In$_2$GaAlS$_6$ (P-6m2, No. 187)
functional: r2SCAN meta-GGA
directional harmonic mean hole mass ⟨1/m$_h$*⟩⁻¹: 0.989 mₑ
modulus of rigidity (Hill average): 34.00 GPa
E$_{VRH}$: 90.05 GPa
C$_{11}$: 124.9 GPa
C$_{12}$: 83.39 GPa

WMo$_3$O$_{12}$ (Pm, No. 6)
functional: r2SCAN+rVV10
directional harmonic mean hole mass ⟨1/m$_h$*⟩⁻¹: 1.708 mₑ

Bi2InGaO6 (P-6m2)
functional: DFT (PBEsol)
directional harmonic mean hole mass ⟨1/m$_h$*⟩⁻¹: 1.321 mₑ

tetragonal zinc fluoride, (001) biaxial strain, ε$_∥$ = +2.4%, ε$_⊥$ = 0
functional: DFT-LDA
remark: doubtful
directional harmonic mean hole mass ⟨1/m$_h$*⟩⁻¹: 1.660 mₑ

GeSi3O8 (C2), +1.2% biaxial strain in the (001) plane
functional: SCAN
directional harmonic mean hole mass ⟨1/m$_h$*⟩⁻¹: 2.449 mₑ

GeCSi$_2$O$_8$ (P3, No. 143)
functional: r2SCAN meta-GGA
directional harmonic mean hole mass ⟨1/m$_h$*⟩⁻¹: 1.991 mₑ

PbZnO2 (P4/nmm), +2% biaxial strain in the (001) plane
functional: r2SCAN meta-GGA
directional harmonic mean hole mass ⟨1/m$_h$*⟩⁻¹: 0.775 mₑ

Sc$_5$AlN$_6$ (C2/m, No. 12), [100] axis strained by +1%, remaining dimensions unchanged
functional: DFT (PBE)
remark: doubtful: the gap is so narrow that the bands may be inverted
directional harmonic mean hole mass ⟨1/m$_h$*⟩⁻¹: 0.334 mₑ

Al$_2$Se$_3$ (aluminum selenide) (R3, No. 146)
functional: DFT (PBEsol)
remark: doubtful
directional harmonic mean hole mass ⟨1/m$_h$*⟩⁻¹: 1.105 mₑ

Ti$_3$GeO$_8$ (Cm, No. 8), biaxially strained by -3% in the (100) plane
functional: revPBE
remark: doubtful
directional harmonic mean hole mass ⟨1/m$_h$*⟩⁻¹: 2.708 mₑ

CsLi$_6$BiO$_6$ (R-3m, No. 166)
functional: DFT (PBE)
directional harmonic mean hole mass ⟨1/m$_h$*⟩⁻¹: 1.722 mₑ
modulus of rigidity (Hill average): 51.14 GPa
E$_{VRH}$: 126.0 GPa
C$_{11}$: 149.6 GPa
C$_{12}$: 54.07 GPa

defect chalcopyrite zinc thiogallate (I-4, No. 82), (001) biaxial strain, ε$_∥$ = +2%, ε$_⊥$ = 0
functional: DFT (PBE)
directional harmonic mean hole mass ⟨1/m$_h$*⟩⁻¹: 0.499 mₑ
ΔE vs. the undeformed cell: 4.827 meV per atom
average of the two in-plane principal stresses (tension taken as positive): 1.697 GPa

CdGa2S4 (Fd-3m), -2.4% uniaxial strain along [001]
functional: r2SCAN meta-GGA
remark: doubtful
directional harmonic mean hole mass ⟨1/m$_h$*⟩⁻¹: 0.704 mₑ
measured: unstrained CdGa2S4 (I-4): hole mass = 0.59 m_e (single crystal, 10 K, analysis of measured exciton spectra)

GeSi$_2$N$_4$ (R3m, No. 160), [1-100] axis strained by +2.4%, remaining dimensions unchanged
functional: GFN1-xTB (tight binding)
remark: doubtful
directional harmonic mean hole mass ⟨1/m$_h$*⟩⁻¹: 3.010 mₑ

hexagonal lanthanum oxide, biaxially strained by -4.5% in the (11-20) plane
functional: DFT (PBEsol)
remark: doubtful
directional harmonic mean hole mass ⟨1/m$_h$*⟩⁻¹: 1.614 mₑ

LaHO$_2$ (P2$_1$/m, No. 11), biaxially strained by -3% in the (001) plane
functional: PBE+D3
directional harmonic mean hole mass ⟨1/m$_h$*⟩⁻¹: 2.943 mₑ